| Compound | Symmetry | System | Method | Remark | Result | experiment |
|---|---|---|---|---|---|---|
| Ru2CuAl | P4/mmm | - | PBEsol | - | K_0 233 GPa | - |
| Mo2SSe3 | Pmn21 | - | rev-vdW-DF2 | - | average volume per atom 20 Å³/atom | - |
| Li₂CdSiS₂Se₂ | Cc | (001) plane strained biaxially by +1.5% | PBEsol | - | average volume per atom 22 Å³/atom | - |
| POI₃ | Pmn2₁ | +1.5% axial strain in the [001] direction | HSE06+D3 | - | longest center-to-vertex distance in the I coordination polyhedron 2.903 Å; ⟨ε_⊥⟩ -0.225 % | - |
| Rb₄In₄As₃P | P1 | - | r2SCAN | - | calculated band gap 0.7 eV | - |
| PbSb2O6-type nickel antimonate | - | - | PET-OMat-S (machine-learned potential) | - | average volume per atom 12 Å³/atom | - |
| iron arsenide | I4₁md | - | PBEsol | - | calculated band gap 0.0 eV | FeAs (Pnma): band gap 0 eV (metallic, no gap) |
| MgPbSe₂ | I4̄2d | - | PET-OMAD-S (machine-learned potential) | - | single-crystal elastic constant C11 46.14 GPa; single-crystal elastic constant C12 37.75 GPa; single-crystal elastic constant C13 35.44 GPa; single-crystal elastic constant C33 34.58 GPa; single-crystal elastic constant C44 2.18 GPa | - |
| AuAlS2 | P42/m | - | LDA | doubtful: it relaxed to a cell whose proportions differ from the given one's by over 8% | formation energy -0.7 eV per atom | - |
| Mn₄Rh₄Ir₃RuSi₄ | P4̄3m | - | SCAN+rVV10 | - | density of states within about 0.4 eV of the Fermi energy 0.241 states/eV per atom; spin polarization P close to the Fermi level 70.90 %; max. atomic spin moment m_s 3.778 Bohr magnetons | - |
| HfNi4Cd | F-43m | - | LDA | - | density of states within about 0.2 eV of the Fermi energy 0.672 states/eV per atom | - |
| W2Ti2S5Se3 | P3m1 | - | HSE06 | - | density of states within about 0.4 eV of the Fermi energy 0.240 states/eV per atom | - |